First-principles data

HISS gives ordered MgSe<sub>0.4</sub>Te<sub>0.6</sub> (I-4m2) a volume of 30.4 A^3/atom.
PET-OMAD-S (machine-learned potential) gives Hf2MoPt (Fm-3m) a volume of 17.5 A^3/atom.
MACE-MPA-0 (machine-learned potential) gives CaBi<sub>2</sub>O<sub>6</sub> (P-31m) (biaxially strained by +1% in the (0001) plane) a volume of 15.5 A^3/atom.
DFT-r2SCAN gives In4BP4Sb (R3m) (at 3 GPa) a volume of 23.7 A^3/atom.
DFT-HSE06 gives MgAl (P4/mmm) a volume of 19.1 A^3/atom.
PET-OMAD-S (machine-learned potential) predicts that L21 TiNi<sub>2</sub>Ga has a volume of 12.3 A^3/atom. Measurements on TiNi2Ga (Fm-3m) find a volume of 12.71 Å³/atom (diffraction).
DFT-r2SCAN gives ordered Cd<sub>0.5</sub>Hg<sub>0.5</sub>S<sub>0.25</sub>Se<sub>0.25</sub>Te<sub>0.5</sub> (Cmm2) a volume of 31.2 A^3/atom.
DFT (LDA) gives AlIrF6 (R-3) a volume of 10.5 A^3/atom.